- GeSn₃O₄ [Cm], at 2 GPa: rev-vdW-DF2 lattice constant a 4.878 Å, lattice constant b 4.642 Å, lattice constant c 11.40 Å, density 6.343 g/cm³, mean distance to the nearest neighbour 2.072 Å
- Hg₂SeTe [P3m1], +2.4% uniaxial strain along [11-20]: DFT-PBEsol lattice constant a 4.459 Å, lattice constant c 7.301 Å, density 7.883 g/cm³, mean distance to the nearest neighbour 2.699 Å, shortest distance from Te to its first shell of neighbours 2.791 Å, longest distance from Te to its first shell of neighbours 2.835 Å
- columbite TiO₂: DFT-PBEsol lattice constant a 4.538 Å, lattice constant b 5.495 Å, lattice constant c 4.879 Å, density 4.361 g/cm³, mean distance to the nearest neighbour 1.867 Å, shortest distance from Ti to its first shell of neighbours 1.867 Å; vs experimental value: a = 4.531, b = 5.501, c = 4.906 Å (powder, on the paper's own axes), density = 4.37 g/cm³ (srilankite)
- Cu₅CrF₈ [R-3m]: PBE+U lattice constant a 5.987 Å, lattice constant c 18.99 Å
- kesterite Cu2ZnSnSe4 [I-4], -1.5% uniaxial strain along [001]: DFT-PBE lattice constant a 5.803 Å, lattice constant c 11.36 Å, density 5.447 g/cm³, mean distance to the nearest neighbour 2.465 Å, shortest distance from Cu to its first shell of neighbours 2.433 Å, longest distance from Cu to its first shell of neighbours 2.439 Å; vs experimental value: unstrained Cu2ZnSnSe4 (I-4): a = 5.693 Å (neutron powder diffraction), density = 5.67 g/cm³
- Zn₈S₅Se₃ [P3m1]: DFT-PBEsol lattice constant a 3.859 Å, lattice constant c 25.26 Å, density 4.690 g/cm³, mean distance to the nearest neighbour 2.344 Å
- Tm₂CoB₄ [Ibam]: DFT-PBE lattice constant a 7.630 Å, lattice constant b 10.43 Å, lattice constant c 5.041 Å
- TiCo [Pm-3m]: DFT-PBEsol (remark: not the ground state) lattice constant a 2.937 Å, density 7.002 g/cm³, mean distance to the nearest neighbour 2.543 Å; vs experimental value: a = 2.988 Å (cubic)
- Mn3Al [I4/mmm]: DFT-PBEsol lattice constant a 3.752 Å, lattice constant c 6.799 Å, density 6.655 g/cm³, mean distance to the nearest neighbour 2.532 Å, shortest distance from Al to its first shell of neighbours 2.532 Å, longest distance from Al to its first shell of neighbours 2.653 Å
- Ba2TiMoO6 [P4/mmm], -3.6% uniaxial strain along [110]: DFT-PBEsol lattice constant a 3.938 Å, lattice constant c 8.140 Å, density 6.774 g/cm³, mean distance to the nearest neighbour 2.129 Å, shortest distance from Ti to its first shell of neighbours 1.969 Å, longest distance from Ti to its first shell of neighbours 2.017 Å
- WMoTe₄ [P-6m2]: rev-vdW-DF2 lattice constant a 3.535 Å, lattice constant c 14.09 Å, density 8.608 g/cm³, mean distance to the nearest neighbour 2.734 Å
- RbNa₇Ni₂O₆ [C2/m]: PBE+U lattice constant a 10.94 Å, lattice constant b 4.375 Å, lattice constant c 10.80 Å, β of the conventional cell 91.30 °
- W₂Mo₂Se₅Te₃ [P3m1], -3% uniaxial strain along [11-20]: rev-vdW-DF2 lattice constant a 3.377 Å, lattice constant c 27.05 Å, density 8.466 g/cm³, mean distance to the nearest neighbour 2.581 Å, shortest distance from Te to its first shell of neighbours 2.704 Å, longest distance from Te to its first shell of neighbours 2.730 Å
- Pt₇CoGeSn₃ [Pm]: DFT-PBE lattice constant a 5.829 Å, lattice constant b 3.994 Å, lattice constant c 8.674 Å, β of the conventional cell 92.00 °
- Co₂Si [P6₃/mmc], at 6 GPa: DFT-r2SCAN lattice constant a 3.825 Å, lattice constant c 4.788 Å, density 7.988 g/cm³, mean distance to the nearest neighbour 2.270 Å; vs experimental value: Co2Si (Pnma) at ambient pressure: density = 7.28 g/cm³ (273 K)
- CoCu [P6₃/mmc]: DFT-PBE lattice constant a 2.493 Å, lattice constant c 8.509 Å, density 8.878 g/cm³, mean distance to the nearest neighbour 2.493 Å